Q: What does DFT-HSE06 give for a Si atom occupying a P lattice site in GaAlPAs (P3m1) (1 out of 9)?
A: The calculated largest eigenvalue gap in the neighborhood of the Fermi level is 1.718 eV and the calculated HOMO-LUMO gap is 0.000 eV.

Q: What does TM give for Br substituting for O (2-fold site) in Ba5V5O14 (P-3m1) (1 in 14) (remark: doubtful: it includes the strain energy of another functional's geometry)?
A: The substitution energy is 3.2 eV.

Q: What does DFT-HSE06 give for a Ta atom occupying a U lattice site in UAgCu$_{4}$ (F$\bar{4}$3m) (1 out of 4) (remark: not the ground state; doubtful: the cells may be in different spin or electronic states, so their differences needn't come from the stated change)?
A: The electronic DOS in a window of about ±0.4 eV centered on the Fermi energy is 0.358 states/eV per atom and the electron spin polarization in an energy window around E$_{F}$ is 4.43 %.

Q: What does optB88-vdW give for a (11$\bar{2}$0) slab of 3R-ScAgO$_{2}$ (9.6-Å-thick slab)?
A: The electron affinity χ is 3.0 eV.

Task: estimate the DFT-PBEsol result for a (100) slab of Ta$_{2}$Co (I4/mcm) (9.1-Å-thick slab).
Answer: electronic DOS in a window of about ±0.2 eV centered on the Fermi energy 1.064 states/eV per atom

Q: What does DFT-PBEsol give for SrSn$_{4}$ (Cmcm) (remark: doubtful: it relaxed to a cell whose proportions differ from the given one's by over 8%)?
A: The volume per atom is 28 Å3/atom.
As measured, SrSn4 (Cmcm) has a volume of 28.32 Å³/atom (293 K, diffraction).

Q: What does PET-MAD-S 1.6+D3(BJ) (machine-learned potential) give for a neutral S vacancy in MoSSe (Pmma) (24-atom cell, from the pure elements)?
A: The formation energy E$_{f}$ is 3.2 eV.

Task: estimate the vdW-DF-C09 result for a W atom occupying a Hf lattice site in HfCo$_{4}$Ga$_{3}$ (P4/mmm) (1 out of 4).
Answer: electronic DOS in a window of about ±0.4 eV centered on the Fermi energy 0.739 states/eV per atom, electron spin polarization in an energy window around E$_{F}$ 7.17 %, total spin magnetic moment of the cell 3.824 μB and maximum spin magnetic moment on a single atom 0.250 μB